Simulation summary

L12 VPd3 (noncoplanar tetrahedral spin state) was studied in DFT-LDA, where its net magnetic moment μ equals 0.00 μ_B/atom.
Sr3TiFe2O9 in P4/mmm was studied in TASK, where its density of states within about 0.4 eV of the Fermi energy equals 0.117 states/eV per atom, its spin polarisation near the Fermi level equals 39.87 % and its largest local spin magnetic moment μ_spin equals 3.614 μB.
CsLaZnF6 in P312 was studied in DFT (PBEsol), where its heat of formation equals -3.15 eV per atom.
tetragonal SrSnO3 in I4/mcm (at 3 GPa) was studied in r2SCAN meta-GGA, where its onset of the high-absorption region (α ≥ 10/μm) equals 4.333 eV, its R(589 nm) equals 11.11 %, its index of refraction at 589 nm equals 2.000, its extinction coefficient k at 589 nm equals 0.000, its index of refraction at 193 nm equals 2.294 and its extinction coefficient k at 193 nm equals 0.301.
SiSe2 (silicon diselenide) in P-3m1 (-3% strain applied along the [11-20] axis) was studied in SCAN0, where its calculated Eg (direct) equals 2.840 eV.
Within Stillinger-Weber (force field), Cd5HgS3Te3 in Cm (biaxially strained by +0.8% in the (001) plane) is found to have a cell volume per atom of 29.4 Å³/atom.
Sb2STe2 in P2/m was studied in rev-vdW-DF2, where its K0 equals 34 GPa.
Within DFT (PBEsol), SiO2 (silica) in P21/c (biaxially strained by -2% in the (001) plane) (remark: without LO-TO splitting) is found to have a highest Γ-point phonon frequency of 1241 cm-1. In experiments on unstrained SiO2 (P42/mnm), the highest zone-centre phonon is 966.2 cm⁻¹ (Raman).
Within evGW0@r2SCAN, MoCl6 in P-31m (under 0.5 GPa pressure) is found to have a calculated Eg (direct) of 2.792 eV.
Mg4Pt2Ag in R-3m (-1.6% biaxial strain in the (0001) plane) was studied in HSE06 hybrid DFT, where its calculated bandgap energy equals 0.00 eV.
Sc4GeSe3 in Cmmm was studied in PET-OMat-S (machine-learned potential), where its cell volume per atom equals 20.8 Å³/atom.
Within HSE06+D3(BJ), CH4N2Te in P21212 is found to have a CBM effective mass of 1.33 mₑ.